Simulation summary

formula & symmetry & case & method & result & measured \\
\hline
bismuth(III) chloride (BiCl₃) & Cmcm & - & r2SCAN+D4 & density ρ 5.15 g/cm^3; decomposition energy ΔEd (compound minus competing phases) -262 meV per atom & BiCl3 (phase not stated): density 4.75 g/cm³ (298 K) \\
KH₄F₅ & I4₁/a & - & r2SCAN+rVV10 & net magnetization 0.0 μB/atom & - \\
Rb₇Fe₂F₁₁ & C2/c & - & r2SCAN+U & enthalpy of formation -2.8 eV/atom & - \\
SrHgSiTe₄ & I222 & - & DFT-HSE06 & computed minimum direct band gap 0.87 eV & - \\
BeIn₂S₄ & Pc & non-spin-polarized & DFT-r2SCAN & volume per atom 22 Å^3/atom & - \\
LiBaSb & P63/mmc & - & DFT-PBE & volume per atom 32 Å^3/atom & volume 31.22 Å³/atom (293 K, diffraction) \\
Ca₂AsH & R3̄m & - & DFT-r2SCAN & computed minimum direct band gap 1.68 eV & - \\
Li7VO4F4 & F-43m & - & DFT-r2SCAN & enthalpy of formation -2.8 eV/atom & - \\
LaAuSi & I4₁md & - & DFT-PBE & density ρ 8.56 g/cm^3; cohesion energy 4.79 eV/atom; Fermi-level density of states 0.77 per eV per atom & - \\
cotunnite-type calcium dichloride & Pnma & - & r2SCAN+rVV10 & density ρ 2.72 g/cm^3; decomposition energy ΔEd (compound minus competing phases) 33 meV per atom; cohesion energy 4.39 eV/atom & CaCl2 (Pnnm): density 2.1 g/cm³ (298 K), cohesive energy 291.5 kcal/mol \\
KLaP₂S₆ & Pc & - & DFT-r2SCAN & volume per atom 24 Å^3/atom & KLaP2S6 (P21/c): volume 24.10 Å³/atom (169 K, diffraction) \\
YBeSi & P63/mmc & - & DFT-r2SCAN & volume per atom 18 Å^3/atom & - \\
Mn₂RhSe₄ & Imma & - & r2SCAN+rVV10 & volume per atom 21 Å^3/atom & - \\
VMn2B3 & Cmcm & - & DFT-r2SCAN & maximum magnetic moment on an individual atom 2.35 μB; μ_0M_s 0.92 T; magnitude of the spin polarisation P at the Fermi energy 41 % & - \\
Rh₃Tl & Pm3̄m & - & DFT-r2SCAN & volume per atom 16 Å^3/atom & - \\
antiperovskite Mn₃AgN & - & - & DFT-r2SCAN & density ρ 7.31 g/cm^3; cohesion energy 3.79 eV/atom; Fermi-level density of states 0.249 per eV per atom & - \\
LuMnB4 & Cmmm & - & DFT-r2SCAN & incompressibility 207 GPa & - \\
SrBe₂(PO₄)₂ & R3 & - & DFT-r2SCAN & enthalpy of formation -2.9 eV/atom & - \\
Cs₂PdI₆ & I4/mmm & - & HSE06, on r2SCAN+rVV10's cells & pressure coefficient of the HSE06 band gap -306.2 meV per GPa; band-gap deformation potential ∂Eg/∂ln V calculated with HSE06 4.79 eV & - \\
Th₃B₂C₃ & P2/m & - & DFT-r2SCAN & enthalpy of formation -0.5 eV/atom & - \\
caesium lead triiodide (CsPbI₃) & P1̄ & - & DFT-HSE06 & computed E_gap 3.6 eV & - \\
Li₅CoNi₂Si₄ & P3̄m1 & - & DFT-PBEsol & net magnetization 0.0 μB/atom & - \\
Ni₃AsO₆ & P1 & - & r2SCAN+U & volume per atom 10 Å^3/atom & - \\
C5H9N3S2 & P1 & - & r2SCAN+D4 & density ρ 1.35 g/cm^3 & - \\
K₂Li₃FeS₄ & C222 & - & DFT-r2SCAN & net magnetization 0.0 μB/atom & - \\
VTc₃O₈Cl₄ & Pm & - & r2SCAN+rVV10 & net magnetization 0.0 μB/atom & - \\
W₂Mn₇B₆ & P4̄2₁m & - & DFT-r2SCAN & density ρ 9.45 g/cm^3; cohesion energy 5.38 eV/atom; Fermi-level density of states 0.467 per eV per atom & - \\
NaB(OH)4 & P212121 & - & an optimally tuned hybrid (PBE-based) & computed smallest vertical gap minus fundamental gap at the optimally tuned hybrid level 0.00 eV; tuned short-range exact-exchange admixture 40.7 %; spread of the WF selected for tuning 0.81 Å² & - \\
MnBO₃ & C2/c & - & DFT-PBE & volume per atom 9 Å^3/atom & - \\
SrHfF₆ & R3̄m & - & r2SCAN+rVV10 & enthalpy of formation -4.1 eV/atom & - \\
RuP₂O₇ & P2₁ & - & DFT-r2SCAN & enthalpy of formation -1.9 eV/atom & - \\
Ni₄ZnGa & Amm2 & element: H & DFT-r2SCAN & average H binding energy at interstitial sites 0.34 eV/atom; volumetric swelling on hydrogen uptake 2.9 %; decomposition energy after filling with hydrogen (negative if stable) -12 meV per atom; abs(ΔV) per H atom added 2.0 Å³; avg. E_bind of H inserted into the host 0.34 eV & - \\